Calculated properties

Task: estimate the GGA-PBEsol result for W4Cr (space group R-3m) (-1% biaxial strain in the (11-20) plane).
Answer: calculated band gap Eg 0.00 eV

Q: What does HSE06@PBE give for rutile GeO2 (space group P42/mnm) (+1.6% biaxial strain in the (001) plane)?
A: The calculated Eg^dir is 3.722 eV.
Experimentally, unstrained GeO2 (rutile, P42/mnm) has a band gap of 4.68 eV (10 K, optical absorption).

Q: What does GGA-PBE give for cubic Ba2 La1 Nb1 O6 (space group No. 225) (on the lattice of Ba2LuNbO6)?
A: The average nearest-neighbor distance is 2.189 Å and the average La-site bond length (6 nearest neighbors) is 2.265 Å.

Task: estimate the HSE06 hybrid DFT result for SrMg2CO (space group P3m1).
Answer: calculated band gap Eg 0.23 eV